Computed values

Calculations on tetragonal PtCu4Au3 (I4/mmm) with DFT (r2SCAN) yield a Vzz(Cu) of 1.16 ×10²¹ V/m², a copper electric field gradient (EFG) asymmetry parameter of 0.42, an absolute value of the nuclear quadrupole coupling constant of copper of 6.17 MHz and a highest nuclear quadrupole resonance frequency of copper of 3.18 MHz.
Calculations on tetragonal SrAgInF6 (P42nm) with DFT (r2SCAN) yield a number of electrons in occupied 4d states per Ag atom of 10, an Ag 4d-band center vs. VBM (occupied states) of -0.66 eV, a number of electrons in occupied 5s states per In atom of 0.4, an In 5s-band center vs. VBM (occupied states) of -6.28 eV, a number of electrons in occupied 5p states per In atom of 0.5 and an In 5p-band center vs. VBM (occupied states) of -4.70 eV.
Calculations on orthorhombic Li3AgSe2 (Ibam) with r²SCAN shifted to the HSE06 gap yield a threshold energy for direct absorption of 1 per micrometer of 3.58 eV, a calculated optical absorption onset relative to Eg of 0.44 eV, a threshold energy for direct absorption of 10 per micrometer of 3.95 eV, a direct absorption coefficient at 589 nm of 0.00 per μm and a limiting efficiency of a 0.5-micrometre-thick solar cell based on the direct absorption spectrum of 1.3 %.
Calculations on orthorhombic RuB2 (Pmmn) with DFT (r2SCAN) yield a bulk modulus B of 298 GPa. Experimentally, it has a bulk modulus of 281 GPa (X-ray diffraction under pressure).